Computed values

LAK gives ThO2 (Fm-3m) an elastic constant C33 of 358 GPa, an elastic constant C44 of 67.9 GPa and an elastic constant C66 of 67.9 GPa. In the lab, ThO2 (Fm-3m) shows a C44 of 79.48 GPa (fluorite, single crystal, 300 K, time-domain Brillouin scattering).
revPBE gives CaC2-type BaO2 (remark: of the electrons alone, at long wavelengths) a refractive index of 1.86 and a birefringence of 0.0235. Experiment gives it a refractive index of 1.775 (at 589 nm, middle principal value).
RPBE predicts that beta-alumina (NaAl11O17) has an elastic constant C33 of 242 GPa, an elastic constant C44 of 39.5 GPa and an elastic constant C66 of 89.1 GPa. As measured, NaAl11O17 (P63/mmc) has a C33 of 245 GPa (beta alumina, single crystal, inelastic neutron scattering), a C44 of 45 GPa (beta alumina, single crystal, optical interferometry) and a C66 of 108 GPa (beta alumina, single crystal, optical interferometry).
r2SCAN meta-GGA gives inverse spinel MgFe2O4 (No. 74) an energy of formation of -2.08 eV/atom. As measured, MgFe2O4 (magnesioferrite, cubic, Fd-3m) has a formation enthalpy of -1430 kJ/mol (298 K).